* Co2CuGe2(2 1 1) slab (space group Pmma): r2SCAN work function 4.72 eV
* Ga4GeSb2Se (space group I-42m): r2SCAN+rVV10 computed band gap 0.37 eV
* pyrochlore Mn2In2O7: r2SCAN bulk modulus 224 GPa; vs observed: bulk modulus = 240 GPa (powder, high-pressure X-ray diffraction)
* Tc4Co11Ge5 (space group R-3m): r2SCAN shear modulus 80 GPa, Young's modulus 213 GPa
* Cu3BS4 (space group I-42m): r2SCAN bulk modulus 103 GPa
* MoMn2B4 (space group Immm): r2SCAN+DMFT at 600 K with a fixed double counting, paramagnetic paramagnet's gap by DMFT 0.0 eV, largest instantaneous local moment along one axis by DMFT 2.26 μB, lasting local moment by DMFT 1.33 μB
* Mg2ZnSe2S (space group Cmc21), (110) surface: r2SCAN ionization energy 6.50 eV
* LiLa2SbO6 (space group P21/c): HSE06 energy of formation -2.70 eV/atom
* ordered MgSnAs0.5P1.5 (space group C2): HSE06 computed band gap 1.87 eV
* YBO3 (space group Pnma): HSE06 net moment 0.00 μB/atom
* Y3CuO (space group Cmcm): r2SCAN volume 20.4 Å³/atom
* Sc2TeS2 (space group Fddd): r2SCAN density 3.83 g/cm³, energy above competing phases 38 meV/atom, cohesive energy 5.15 eV/atom
* Ti2NiB2 (space group Cmmm): r2SCAN density 5.59 g/cm³, energy above competing phases 24 meV/atom, cohesive energy 6.07 eV/atom, states at Fermi level 0.61 per eV per atom
* Pm4Si3(1 0 0) slab (space group I-43d): r2SCAN work function 2.18 eV
* K2TeS4(1 1 0) slab (space group C2/m): r2SCAN+rVV10 surface energy 0.28 J/m2
* Gd2Mo2O7 (space group I41/a): r2SCAN+U volume 12.7 Å³/atom
* PbMg2Cl6 (space group P-31m): r2SCAN energy of formation -1.86 eV/atom
* Y4Ni2Zn3(1 7 0) slab (space group Cmmm), spin-paired calculation: r2SCAN work function 3.60 eV
* CuInGeSe4 (space group I-4): r2SCAN+rVV10 energy of formation -0.45 eV/atom
* La2Mn3Cu9As7(21-31) slab (space group P-6): r2SCAN surface energy 0.88 J/m2
* ordered Na0.5Li0.5BNH5 (space group P-1): r2SCAN density 1.07 g/cm³, energy above competing phases 34 meV/atom, cohesive energy 3.43 eV/atom
* Ba2ZnP2 (space group Ibam): HSE06 computed least direct gap 1.39 eV, computed band gap with spin-orbit coupling 1.21 eV
* β-Zn2V2O7 (space group C2/m): r2SCAN net moment 0.00 μB/atom
* θ-Fe3C(1 0 1) slab: r2SCAN surface energy 2.30 J/m2
* rock-salt MgS (space group Fm-3m): r2SCAN shear modulus 58 GPa, Young's modulus 139 GPa
* LiScSn2 (space group P4/mmm): r2SCAN volume 21.4 Å³/atom
* layered LiNbO2(0001) slab: r2SCAN surface energy 1.14 J/m2
* Sr3(BO3)2 (space group R-3c): r2SCAN energy of formation -3.10 eV/atom
* Fe2Pt (space group I41/amd): r2SCAN net moment 2.12 μB/atom
* BaZnOS (space group Cmcm): HSE06 computed least direct gap 3.69 eV, computed band gap with spin-orbit coupling 3.40 eV; vs observed: band gap = 3.9 eV (powder, diffuse reflectance)
* Ag3PS4 (space group Pmn2_1): r2SCAN net moment 0.00 μB/atom
* LaPS3 (space group Pna21): HSE06 computed band gap 1.73 eV